First-principles data

At the DFT-PBE level, LaNi₂B₂C in I4/mmm, no. 139 shows a calculated band gap E_g of 0.0 eV. According to r²SCAN+SOC, SrRh₂ in Fd3̄m, no. 227 has a V/N of 19 Å^3/atom. At the DFT-PBEsol level, Cs₂AgBiCl₆ double perovskite in Fm3̄m, no. 225 shows an ε_∞ (isotropic average) of 4.460, a directionally averaged long-wavelength refractive index of 2.112 and a birefringence n_∥ − n_⊥ relative to the optic axis of 0.000. At the DFT-PBEsol level, anatase-type ZrO₂ shows a G_H of 38.00 GPa, an aggregate Young's modulus Y (VRH) of 106.7 GPa, a stiffness matrix element C11 of 332.8 GPa, a stiffness matrix element C12 of 108.2 GPa, a stiffness matrix element C13 of 143.3 GPa and a stiffness matrix element C33 of 218.9 GPa. When ZrO2 (monoclinic, P21/c) is measured, the shear modulus is 96.5 GPa. When ZrO2 (phase not stated) is measured, the Young's modulus is 200 GPa. According to DFT-PBEsol, Ta in Im3̄m, no. 229 (-1% isotropic strain within the (001) plane) has an intrinsic resistivity at 300 K of 12 μΩ cm. Experimentally, unstrained Ta (bcc, Im-3m) has a resistivity of 12.5 μΩ cm (293 K). At the DFT (LDA) level, zinc-blende ZnS in F-43m (+1.6% biaxial strain in the (001) plane) shows an average electron effective mass of 0.16 m_0. In experiments on unstrained ZnS (cubic, F-43m), the electron mass is 0.34 m_e. At the DFT-PBE level, RuWMo₂ in Fm3̄m, no. 225 shows a lowest optical phonon frequency at Γ (imaginary shown as negative) of -51.06 1/cm. At the MACE-MPA-0 (machine-learned potential) level, HfZrC2 in R-3m shows a V/N of 13 Å^3/atom. At the DFT (r2SCAN) level, SrMgO₂ in P4/mmm, no. 123 shows a bulk elastic modulus of 115 GPa. According to revPBE, HfNbSi in P3m1, no. 156 (same cell size and shape as HfMoSi) has a calculated band gap E_g of 0.0 eV. At the DFT (r2SCAN) level, WCu₂Pt in P4/mmm, no. 123 shows a Debye characteristic temperature from elastic data of 214.7 K. According to DFT (r2SCAN), CaAl₂Ge₂ in P3̄m1, no. 164 has a V/N of 22 Å^3/atom. As measured, it has a volume of 21.68 Å³/atom (293 K, diffraction).